Q: What does DFT (LDA) give for layered lithium cobaltate (P = 5 GPa)?
A: The calculated band-gap energy is 0.96 eV.

Measurements on In0.5Al0.5N (alloy, wurtzite, P63mc) find an optical gap of 2.56 eV (film, sputtered on sapphire, degenerate n-type 10^20-10^21 cm-3, Burstein-Moss shifted).
Task: estimate the HSE06@PBE result for ordered In<sub>0.5</sub>Al<sub>0.5</sub>N (R3m).
Answer: calculated band-gap energy 1.91 eV

Task: estimate the DFT-PBE result for BGaAs<sub>2</sub> (P-4m2).
Answer: calculated band-gap energy 0.40 eV

Task: estimate the DFT-PBE result for Mo<sub>2</sub>CoNi (Pmmm).
Answer: calculated band-gap energy 0.00 eV

In the lab, unstrained ScS (Fm-3m) shows a band gap of 0 eV (a metal, no gap).
Q: What does DFT-PBE give for NaCl-type scandium monosulphide ((111) in-plane biaxial strain of +3%)?
A: The calculated band-gap energy is 0.00 eV.

Measurements on CsI (Pm-3m) find a band gap of 6.2 eV.
Q: What does DFT-HSE06 give for NaCl-type caesium iodide?
A: The calculated band-gap energy is 5.10 eV.

Experimentally, NiS (P63/mmc) has a band gap of 0.15 eV (hexagonal NiAs-type, low-temperature phase, single crystal, optical reflectivity).
Q: What does DFT-HSE06 give for α-nickel sulphide?
A: The calculated band-gap energy is 0.00 eV.

Q: What does HSE06@PBE give for antifluorite sodium monoxide?
A: The calculated band-gap energy is 3.51 eV.

Task: estimate the WC result for rock salt tin monoarsenide (P = 4.5 GPa).
Answer: calculated band-gap energy 0.00 eV

In the lab, RbBr (Fm-3m) at ambient pressure shows a band gap of 7.7 eV (single crystal).
Task: estimate the DFT-PBE result for B1 rubidium bromide (P = 3 GPa).
Answer: calculated band-gap energy 4.63 eV

In the lab, AlN (P63mc) shows a band gap of 6.2 eV (2H, 300 K).
Q: What does DFT-PBE give for 2H-aluminium nitride?
A: The calculated band-gap energy is 4.05 eV.

When BP (zincblende, F-43m) is measured, the band gap is 2.1 eV (300 K).
Q: What does DFT-PBEsol give for rock salt boron monophosphide?
A: The calculated band-gap energy is 0.00 eV.

In experiments on unstrained ScCuO2 (3-layer polytype, R-3m), the optical gap is 3.88 eV (powder, UV-vis absorption spectra).
Task: estimate the DFT-PBEsol result for delafossite ScCuO<sub>2</sub> (R-3m) ((10-10) in-plane biaxial strain of +2%).
Answer: calculated band-gap energy 2.10 eV

Measurements on unstrained BaTiO3 (tetragonal, P4mm) find a band gap of 3.3 eV.
Q: What does DFT-HSE06 give for rhombohedral barium titanium oxide ((0001) in-plane biaxial strain of +1.5%)?
A: The calculated band-gap energy is 3.78 eV.

Q: What does DFT-PBEsol give for B2 RhAl (Pm-3m) (at 6 GPa)?
A: The calculated band-gap energy is 0.00 eV.

Q: What does DFT-r2SCAN give for ordered Sn<sub>0.5</sub>Ge<sub>0.25</sub>Si<sub>0.25</sub> (P-4m2) ((001) in-plane biaxial strain of +1.2%) (remark: doubtful: the gap is so narrow that the bands may be crossed or inverted)?
A: The calculated band-gap energy is 0.07 eV.

In the lab, VC (Fm-3m) shows a band gap of 0 eV (NaCl type, a metal, no gap).
Task: estimate the vdW-DF-cx result for rock-salt VC (Fm-3m).
Answer: calculated band-gap energy 0.00 eV

Q: What does GLLB-SC give for ordered Mg<sub>0.5</sub>Cd<sub>0.5</sub>S (P3m1) (uniaxial strain ε = +3% along [0001])?
A: The calculated band-gap energy is 3.58 eV.

Q: What does DFT (LDA) give for 2H-LiNbS<sub>2</sub> (uniaxial strain ε = -1.5% along [0001])?
A: The calculated band-gap energy is 0.63 eV.

Task: estimate the DFT-PBEsol result for GeSi3 (P3m1) (-3% biaxial strain in the (0001) plane, other dimensions held).
Answer: calculated band-gap energy 0.17 eV

Task: estimate the HSE06@PBE result for spinel magnesium gallium oxide.
Answer: calculated band-gap energy 5.00 eV

Experiment gives BaSe (Fm-3m) a band gap of 3.42 eV (NaCl structure, 2 K, indirect, X-Gamma).
Task: estimate the GW (G0W0 from LDA) result for rock-salt BaSe (Fm-3m).
Answer: calculated band-gap energy 2.85 eV

In the lab, unstrained ZnO (zinc blende, F-43m) shows a band gap of 3.27 eV.
Task: estimate the DFT (LDA) result for ZnO (F-43m) (-2% uniaxial strain along [001]).
Answer: calculated band-gap energy 0.65 eV

Experimentally, BN (hexagonal, P63/mmc) has a band gap of 5.96 eV (quasi-direct).
Task: estimate the PBE0 result for w-boron nitride.
Answer: calculated band-gap energy 7.29 eV